DFT results

| compound | symmetry | case | theory | remark | ionization potential [eV] | experiment |
|---|---|---|---|---|---|---|
| Pt2Si2TiZr (100) | Pmn21, no. 31 | t_film = 3.8 Å | r²SCAN | - | 4.4 | - |
| 3R-S2W | - | nanosheet, thickness of 2 layers | PBE+D3(BJ) | doubtful | 5.2 | S2W (R3m): ionisation energy 5.74 eV (film, 1 layer) |
| Au2O3 (010) | Fdd2, no. 43 | t_film = 12.8 Å | r²SCAN | - | 6.7 | - |
| Na3In2CoO6 | C2/m | (010) surface, 4.7 Å film | r²SCAN | - | 3.9 | - |
| sphalerite-type CdSe (110) | - | t_film = 4.3 Å | PBEsol | - | 5.7 | CdSe (phase not stated): ionisation energy 6.62 eV (single crystal, (110) face, 1x1 surface) |
| BaS3Se (100) | P21/m, no. 11 | t_film = 16.3 Å | PBE+D3 | - | 4.8 | - |
| AlBAs2 | R3m | (11-20) surface, 7.4 Å film | PBE0@PBE | - | 5.8 | - |
| S3SeTi2 | Cm, no. 8 | nanosheet, layer number N = 1 | LDA | - | 6.3 | - |
| AlAs3GaIn (010) | Imm2, no. 44 | t_film = 8.3 Å | PBE | - | 5.0 | - |
| chalcopyrite AgGaS2 (110) | - | t_film = 10.0 Å | r2SCAN+D4 | - | 6.2 | - |
| Ge4H | - | nanosheet, fluorine replacing the outermost hydrogen | BLYP | - | 6.8 | - |
| Ga2In6SSe6Te | - | nanosheet | PBEsol | doubtful | 5.8 | - |